Computed values

crystal; symmetry; system; theory; remark; result; observed
NbMoN2; P-3m1; +1% biaxial strain in the (11-20) plane; DFT (PBEsol); -; "cell parameter a 2.885 Å; unit cell dimension c 5.772 Å; density 8.730 g/cm3; ⟨d_NN⟩ 2.188 Å; minimum first-shell distance around Mo 2.178 Å; d_max from Mo to its first coordination shell 2.182 Å"; -
Cs5LiS6; Amm2; -; HSE06@PBE; -; theoretical energy band gap 2.5 eV; -
Ca₄SnPbO₈; P2/m; -; r2SCAN meta-GGA; doubtful; hole conductivity effective mass (directional harmonic mean) 2.056 mₑ; -
GaAs (gallium arsenide); -; -; r2SCAN meta-GGA; -; "density 5.272 g/cm3; ⟨d_NN⟩ 2.455 Å; cell parameter a 5.669 Å; ⟨d_NN⟩ (As site, 4-fold coordination) 2.455 Å"; density 5.317 g/cm³ (zincblende), a = 5.654 Å (zincblende)
LaLuCr₂O₆; Pmc2₁; -; PBE+U; -; ΔH_f -3.2 eV atom⁻¹; -
Pb₂SSe; Fd3̄m; -; PET-MAD-S 1.6 (machine-learned potential); -; "G_H 24.58 GPa; Young's modulus E in the Hill approximation 63.67 GPa; highest Gamma-point phonon wavenumber of the calculated cell 186.6 cm-1; energy per atom referenced to the R3̄m atomic arrangement -0.005 meV per atom; Poisson's ratio ν_H in the Hill approximation 0.295; polycrystalline longitudinal sound velocity 3.302 km/s"; -
orthorhombic barium titanate; -; under uniaxial strain of +3% in the [010] direction; rigid-ion Morse (force field); doubtful; atomic volume 13 Å³ per atom; unstrained BaTiO3 (Amm2): volume 12.85 Å³/atom (diffraction)
orthorhombic bismuth trifluoride; -; -1.5% biaxial strain parallel to (001); DFT (PBE); doubtful; m_e* 1.34 mₑ; -